Calculated properties

Crystal & Symmetry & System & Functional & Remark & Result & experimental value \\
\hline
ZnTe & #186 & at 1 gigapascals & GW (G0W0@r2SCAN) & - & calculated bandgap 2.53 eV & ZnTe (F-43m) at ambient pressure: band gap 2.39 eV (2 K) \\
α-Ta$_{2}$C & - & (11$\bar{2}$0) biaxial strain, ε = +1.6% & HSE06 & - & volume per atom 14.0 Å^3/atom & unstrained Ta2C (P-3m1): volume 13.77 Å³/atom (293 K, diffraction) \\
FeRh$_{2}$In & #166 & - & SevenNet-0 (machine-learned potential) & not the ground state & highest zone-center phonon frequency of the computed cell 184.0 cm⁻¹ & - \\
Al$_{3}$Sn & #221 & - & WC & - & DOS near E$_{F}$ (about ±0.2 eV) 0.419 states/eV per atom & - \\
SnS$_{2}$ & #166 & +1.5% uniaxial strain parallel to [1$\bar{1}$00] & optB88-vdW & - & volume per atom 23.6 Å^3/atom & - \\
Zn$_{8}$Sn$_{3}$GeO$_{16}$ & #8 & - & r2SCAN+D3(BJ) & - & energy relative to the composition-weighted average of Zn$_{2}$GeO$_{4}$ and Zn$_{2}$SnO$_{4}$ in their Imma forms 0.945 meV atom⁻¹ & - \\
Al3InSb2Bi2 & Fmm2 & - & PET-OMat-S (machine-learned potential) & - & formation energy per atom -0.02 eV per atom & - \\
RuAu$_{3}$ & #65 & in the unit cell of RuRh$_{3}$ & LDA & - & DOS near E$_{F}$ (about ±0.2 eV) 0.810 states/eV per atom; ⟨v$_{F}$⟩ 3.858 10⁵ m/s & - \\
CsRbCd$_{2}$Bi$_{2}$ & #99 & - & HISS+SOC & - & volume per atom 38.2 Å^3/atom & - \\
RbHS & #11 & - & PET-OMat-S (machine-learned potential) & - & volume per atom 27.7 Å^3/atom & - \\
Nb$_{2}$Tl & #139 & - & HISS & - & wavenumber of the lowest-lying optical phonon at the Brillouin zone centre (negative if imaginary) 129.9 cm⁻¹ & - \\
Ta$_{4}$Cu$_{3}$AgAl$_{4}$ & #10 & - & r2SCAN & - & calculated bandgap 0.00 eV & - \\